DFT results

Within WC, vanadium at the Ti position in Cl6KRbTi in F-43m (1 in 4) (remark: doubtful: it includes the strain energy of another functional's geometry) is found to have an energy of substitution of 2.4 eV. Within PET-OMAD-S (machine-learned potential), AgAu2Cu2PdSn2 in Pm is found to have an incompressibility of 112 GPa. A (110) slab of AlGaRu2 in P4/mmm (4.2 Å film) was studied in PBEsol, where its density of states within about 0.2 eV of the Fermi energy equals 1.586 states/eV per atom. cubic HfO3Sr in Pm-3m was studied in MACE-MPA-0 (machine-learned potential), where its cell volume per atom equals 14 Å3/atom. Within vdW-DF2, Sb at the Sn position (next to 4 Si) in Ge3Si7Sn2 in P3m1 (1 in 6) (remark: doubtful: it includes the strain energy of another functional's geometry) is found to have an energy of substitution of 0.6 eV. Bi substituting for Zn (site 2 of 4) in Zn3S2Se in R3 (1 in 12) was studied in PBEsol, where its unit cell dimension a equals 6.773 Å, its unit-cell edge length c equals 19.25 Å, its ⟨d⟩ from the doped site to its 4 NNs equals 2.808 Å and its volume change per atom equals 4.732 %. Se at the As position in AsGa4P3 in R-3m (1 in 4) was studied in MACE-MPA-0 (machine-learned potential), where its energy of substitution equals -0.1 eV. Neutral H at an interstitial site in HfO8Ti2Zr in P2 (36-atom cell, from the pure elements) was studied in PBE, where its formation enthalpy equals 0.9 eV. Within PBEsol, L10 AgPd in P4/mmm is found to have a density ρ of 11.48 g/cm³, a ⟨dNN⟩ of 2.780 Å, an average distance between Ag and its 12 nearest neighbours of 2.798 Å and an average distance between Pd and its 12 nearest neighbours of 2.798 Å. Within EAM (force field), a (111) slab of L12 Ag3Mg (9.6 Å film) is found to have a surface energy γ of 0.7 J/m2. Within LDA, the (11-20) surface of Au2AgSn in P-6m2 (8.3 Å film) is found to have a work function Φ of 4.6 eV. Within PBEsol, HP3-S2Si is found to have a unit cell dimension a of 5.502 Å, a unit-cell edge length c of 8.605 Å, a density ρ of 2.351 g/cm³, a ⟨dNN⟩ of 2.141 Å and a shortest nearest-neighbor distance of 2.141 Å. Measurements on it find a = 5.42, c = 8.718 Å (X-ray diffraction). Measurements on S2Si (orthorhombic, Ibam) find a density of 2.04 g/cm³. In at the Ge position (site 3 of 4) in Ge4STe3 in Pm (under +4.5% of biaxial strain in the (010) plane ({11-20} on the underlying hexagonal axes), 25% In) was studied in rev-vdW-DF2, where its unit cell dimension a equals 4.498 Å, its cell length b equals 4.057 Å, its unit-cell edge length c equals 12.44 Å, its mean nearest-neighbor distance dNN of the dopant site equals 2.726 Å and its volume change per atom equals 0.412 %. Al4Nb3O16Ta in Immm was studied in r²SCAN, where its cell volume per atom equals 10 Å3/atom. Co3MnSi4 in R3 was studied in revPBE, where its total magnetic moment per atom equals 0.2 Bohr magnetons per atom. Y2MgSe4 in Fd-3m was studied in PBE0, where its calculated band gap equals 2.9 eV. Within PET-OMat-S+D3(BJ) (machine-learned potential), a free-standing 2D crystal of Hf2Se6Zr in C2/m (1 layer) is found to have a cleavage energy of 0.4 J/m2. As at the Sn position in Ge4SiSn in P1 (1 in 6) was studied in PBE+D3 (remark: doubtful: it includes the strain energy of another functional's geometry), where its energy of substitution equals 0.2 eV. Within PBE, the (100) surface of In2AlAs3 in I-4m2 (6.4 Å film) is found to have a calculated band gap of 0.4 eV. Within PBEsol, BaSrZrTiO6 in Pmmm is found to have an incompressibility of 172 GPa. HfZr2Se6 in P-1 was studied in PBE+D3(BJ), where its unit cell dimension a equals 3.735 Å, its cell length b equals 6.052 Å and its unit-cell edge length c equals 9.861 Å. Within HSE06@PBE, a free-standing 2D crystal of Cl6Mg2Zn in C2/m (2 layers) is found to have a calculated lowest direct bandgap of 6.273 eV. GeN2Zn in R3m was studied in SevenNet-l3i5+D3(BJ) (machine-learned potential), where its G_VRH equals 72.61 GPa, its VRH Young's modulus equals 190.5 GPa, its C11 equals 291.3 GPa, its C12 equals 133.4 GPa, its C13 equals 87.35 GPa and its C33 equals 319.2 GPa. Within PBE, Al at the Si position (site 1 of 3) in C4Si3Ti in P3m1 (1 in 12) is found to have a calculated widest DOS gap near the Fermi level EF of 0.787 eV and a calculated E_gap (HOMO-LUMO) of 0.000 eV.